With DFT (r2SCAN), we obtain for rhombohedral InB₄NAs₄ (R3m, No. 160) (-1.2% biaxial strain parallel to (101̄0)) a cell volume per atom of 14 Å³/atom.
With HSE12s, we obtain for trigonal Si₃C (P3̄m1, No. 164) a cell volume per atom of 15 Å³/atom.
With hybrid DFT (HSE06), we obtain for tetragonal SrMoF₆ (I4/m, No. 87) (+2% axial strain along [110] at fixed cross-section) a magnetic moment of 0.2 μB per atom.
With DFT (PBEsol), we obtain for trigonal Rb₂LiAlF₆ (P3̄m1, No. 164) (remark: without LO-TO splitting) a top zone-centre optical mode of 686 cm-1.
Calculations on tetragonal CaZn₂SnSi (I4̄m2, No. 119) with GAM yield a cell volume per atom of 21 Å³/atom.
With PET-OMat-S (machine-learned potential), we obtain for ScVO4 (P2/c) a cell volume per atom of 11 Å³/atom. When ScVO4 (I41/amd) is measured, the volume is 11.79 Å³/atom (296 K, diffraction).
Calculations on Sr2Bi2O2S3 (C2/m) with MACE-MPA-0 (machine-learned potential) yield a softest optical mode frequency at q = 0 (negative if unstable) of 48.33 cm-1.
Calculations on MgCN2 (R-3m) (+3% uniaxial strain along [0001]) with HSE06+BSE yield a binding energy E_b of the lowest-energy direct exciton of 1.743 eV and a RI at 589 nm (incl. excitons) of 1.923.
With LAK, we obtain for tetragonal Ag₄IrCu (I422, No. 97) a calculated band gap of 0.0 eV.
With r2SCAN+D3(BJ)-ATM+SOC, we obtain for In3PAsBi (Imm2) a cell volume per atom of 30 Å³/atom.
With rVV10, we obtain for orthorhombic Nb₂O₅ (Pmmn, No. 59) a formation energy per atom of -2.8 eV/atom. Measurements on Nb2O5 (phase not stated) find a formation enthalpy of -1940 kJ/mol (298 K).
With PET-OMat-S (machine-learned potential), we obtain for tetragonal BeNa₂SnS₄ (I4̄, No. 82) (remark: without LO-TO splitting) a top zone-centre optical mode of 508 cm-1.
Calculations on trigonal TaWS₃Te (P3m1, No. 156) (+1% [11̄00] uniaxial strain) with r2SCAN+D3(BJ) yield a calculated band gap of 0.0 eV.
Calculations on cubic Hf₃TiN (Pm3̄m, No. 221) with PBEsol+DMFT yield a calculated band gap of 0.0 eV.
Calculations on monoclinic ordered W₀.₅Mo₀.₅ (C2/m, No. 12) with hybrid DFT (HSE06) yield an electronic density of states near the Fermi level (within about 0.2 eV) of 0.378 states/eV per atom.
With HISS, we obtain for cubic TiMnCoSn (F4̄3m, No. 216) (+3% biaxial strain parallel to (001)) a strain energy E_s of 30.79 meV/atom and an average of the two in-plane principal stresses (tension taken as positive) of 11.77 GPa.